Formula & Space group & Case & Theory & Remark & Result & experiment \\
\hline
rhombohedral LaGaO3 & R-3c & - & DFT-LDA & - & computed smallest direct gap 3.720 eV & LaGaO3 (Pnma): band gap 4.4 eV \\
strontium metavanadate & C2/m & - & HSE06 hybrid DFT & - & computed smallest direct gap 4.170 eV & - \\
monoclinic aluminium niobate & C2/m & - & HSE06 hybrid DFT & - & computed smallest direct gap 5.362 eV & - \\
full-Heusler TaFe₂Al & Fm3̄m & under biaxial strain of +2.4% in the (110) plane & HSE12s & - & computed smallest direct gap 1.473 eV & - \\
Al₅N₃As₂ & Cm & - & HSE06 hybrid DFT & doubtful & computed smallest direct gap 0.372 eV & - \\
HfTiSn₂C₄ & P3m1 & - & DD-RSH-CAM+SOC & - & computed smallest direct gap 2.057 eV & - \\
Sr₂SnO₂SeS & Cm & under biaxial strain of +1% in the (100) plane & r2SCAN meta-GGA & - & computed smallest direct gap 2.598 eV & - \\
CdHg2In3Sb3Te3 & Cm & - & B3PW91 & - & computed smallest direct gap 0.666 eV & - \\
AlBN₂ & P3m1 & under +6.75% shear between [112̄0] and [11̄00] & HSEsol & - & computed smallest direct gap 6.100 eV & - \\
Sr₂SeS₂ & C2/m & - & DFT-LDA & - & computed smallest direct gap 1.219 eV & - \\
InAlSb2 & P3m1 & -1.5% biaxial strain in the (0001) plane & N12 & - & computed smallest direct gap 0.403 eV & - \\
LiMgHgSb & F-43m & on the lattice of LiMgHgBi & HSE06 hybrid DFT & - & computed smallest direct gap 0.521 eV & - \\
KAgSe & P4/nmm & - & r2SCAN+D3(BJ) & - & computed smallest direct gap 0.986 eV & - \\
Cd₅ZnSeS₃Te₂ & Cm & under biaxial strain of -3% in the (010) plane, other dimensions fixed & HSE06 hybrid DFT & - & computed smallest direct gap 1.617 eV; energy relative to the unstrained cell 19.38 meV/atom; mean in-plane stress, positive in tension -3.893 GPa & - \\
CsLaTeSe & R3m & - & evGW0@PBEsol & - & computed smallest direct gap 3.375 eV & - \\
K₂LiScI₂Br₄ & I4/m & under biaxial strain of +0.75% in the (110) plane & DD-r2SCANH & - & computed smallest direct gap 5.491 eV & - \\